Computed values

According to r²SCAN, Ag2Se in Fm-3m has a formation energy per atom of -0.1 eV atom⁻¹. As measured, Ag2Se (P212121) has a formation enthalpy of -43 kJ/mol (298 K, thermochemical tables).

At the r²SCAN level, TiFe<sub>3</sub> in Fm-3m, no. 225 shows a maximum magnetic moment on an individual atom of 2.70 μ_B, a magnetisation μ<sub>0M</sub> of 1.27 T and an unsigned degree of spin polarisation at E<sub>F</sub> of 50 %.

At the GGA-PBEsol level, Li<sub>8</sub>Bi<sub>2</sub>O<sub>7</sub> in Cm, no. 8 shows a computed band gap E<sub>g</sub> of 2.7 eV.

According to HSEsol, kesterite Cu₂GeS₄Zn in I4̄ has a computed minimum direct band gap of 2.04 eV, a theoretical density of 4.48 g/cc and an E<sub>compound</sub> − E<sub>competing</sub> phases of -19 meV/atom. In experiments on Cu2GeS4Zn (I-4), the band gap is 2.11 eV (10 K, optical transmission). In experiments on Cu2GeS4Zn (orthorhombic, Pmn21), the density is 4.35 g/cm³.

At the r²SCAN level, LiZr2N3 in R3m shows a total magnetic moment per atom of 0.0 μB/atom.

According to r²SCAN, CuCdF<sub>4</sub> in I4/mcm, no. 140 has a total magnetic moment per atom of 0.0 μB/atom.

According to r2SCAN, of the electrons alone, at long wavelengths, PN<sub>2</sub>H in P1, no. 1 has a refraction index of 1.614 and a birefringence of 0.012.

According to r²SCAN, YbLuGa<sub>4</sub>Al<sub>2</sub> in P4/mmm, no. 123 has a shear modulus of elasticity of 62.2 GPa and a Young's modulus E of 147 GPa.

According to GGA-PBE, chalcopyrite BeGeN<sub>2</sub> has a formation energy per atom of -0.6 eV atom⁻¹.

At the r2SCAN+U+rVV10 level, MnTaO<sub>4</sub> in P-1, no. 2 shows a maximum magnetic moment on an individual atom of 3.32 μ_B, a magnetisation μ<sub>0M</sub> of 0.00 T and an E(lowest non-FM order) − E(FM) of -15 meV per magnetic atom.

According to r²SCAN, HfNbSnB in P-6m2 has a total magnetic moment per atom of 0.0 μB/atom.

According to r²SCAN, Sr<sub>3</sub>P<sub>4</sub>O<sub>13</sub> in P1, no. 1 has a theoretical density of 3.49 g/cc, an E<sub>compound</sub> − E<sub>competing</sub> phases of 44 meV/atom and an E<sub>coh</sub> of 5.64 eV atom⁻¹.